First-principles data

[LAK] IrCu2Al in R3m, rhombohedral, 2.5 GPa: density of states within about 0.2 eV of the Fermi level = 0.420 states/eV per atom
[DFT-PBE] D022 VPt3 in I4/mmm: density of states within about 0.2 eV of the Fermi level = 0.913 states/eV per atom, mean Fermi velocity = 3.151 10⁵ m/s, spin polarisation near the Fermi level = 30.18 %, largest spin moment on one atom = 0.612 μB [experiment: VPt3 (phase not stated): ordered moment 1 μB (for V, 1.7 K, atomically ordered)]
[DFT-PBE] Ti2TaVC4 in C2/m, monoclinic, -3% equibiaxial strain in (001): density of states within about 0.2 eV of the Fermi level = 0.345 states/eV per atom
[DFT-PBE] ZrTiSi2 in P21/m, -4.5% biaxial strain in the (100) plane: density of states within about 0.2 eV of the Fermi level = 0.322 states/eV per atom
[DFT-PBEsol] MnCo2Ni in Pmma, orthorhombic, uniaxial strain ε = +2% along [010]: density of states within about 0.2 eV of the Fermi level = 1.683 states/eV per atom, spin polarisation near the Fermi level = 13.71 %, largest spin moment on one atom = 2.300 μB
[WC] Au5Sb in R32, rhombohedral, (0001) biaxial strain, ε_∥ = +1.6%, ε_⊥ = 0: density of states within about 0.2 eV of the Fermi level = 0.270 states/eV per atom
[DFT-PBE] ScTi3N4 in Pm-3m: density of states within about 0.2 eV of the Fermi level = 0.390 states/eV per atom, shear modulus (Hill average) = 181.5 GPa, Young's modulus (Hill average) = 440.1 GPa, elastic constant C11 = 536.8 GPa, elastic constant C12 = 114.0 GPa, elastic constant C44 = 164.0 GPa
[DFT-r2SCAN] Ti in P6/mmm: density of states within about 0.2 eV of the Fermi level = 0.812 states/eV per atom, mean Fermi velocity = 2.244 10⁵ m/s, shear modulus (Hill average) = 68.67 GPa, Young's modulus (Hill average) = 172.6 GPa, energy relative to the hcp structure = -15.08 meV/atom, Poisson's ratio (Hill average) = 0.257 [experiment: shear modulus 60 GPa (polycrystal, resonant ultrasound), Young's modulus 152 GPa (polycrystal, resonant ultrasound); Ti (P63/mmc): Poisson's ratio 0.34 (>99% purity)]
[DFT-PBEsol] Li3Al2 in R-3m, rhombohedral, (0001) biaxial strain, ε_∥ = +3%, ε_⊥ = 0: density of states within about 0.2 eV of the Fermi level = 0.207 states/eV per atom, energy relative to the unstrained cell = 10.96 meV/atom, mean in-plane stress, positive in tension = 3.406 GPa
[GFN1-xTB (tight binding)] TiWS2Se2 in P-6m2, hexagonal: density of states within about 0.2 eV of the Fermi level = 0.567 states/eV per atom, shear modulus (Hill average) = 20.88 GPa, Young's modulus (Hill average) = 55.96 GPa, elastic constant C11 = 155.6 GPa, elastic constant C12 = 36.70 GPa, elastic constant C13 = 15.82 GPa
[DFT-PBEsol] V3Si4As2 in C222, orthorhombic: density of states within about 0.2 eV of the Fermi level = 0.395 states/eV per atom
[PBE+D3(BJ)] SbGaSe2Te in Cm, monoclinic (remark: doubtful): density of states within about 0.2 eV of the Fermi level = 0.184 states/eV per atom
[DFT-r2SCAN] α-NiS in P63/mmc, +3.6% biaxial strain in the (0001) plane, other dimensions held: density of states within about 0.2 eV of the Fermi level = 0.694 states/eV per atom, mean Fermi velocity = 3.279 10⁵ m/s, energy relative to the unstrained cell = 32.74 meV/atom, mean in-plane stress, positive in tension = 10.20 GPa
[PBE+SOC] VNbN2 in P3m1, trigonal, 6 GPa: density of states within about 0.2 eV of the Fermi level = 0.522 states/eV per atom, mean Fermi velocity = 2.720 10⁵ m/s
[DFT-PBEsol] Ti3SiO4 in Imm2, orthorhombic: density of states within about 0.2 eV of the Fermi level = 0.367 states/eV per atom
[DFT-PBE] Sb2GaP2As in Imm2, orthorhombic, using the In2GaP2As cell parameters: density of states within about 0.2 eV of the Fermi level = 0.484 states/eV per atom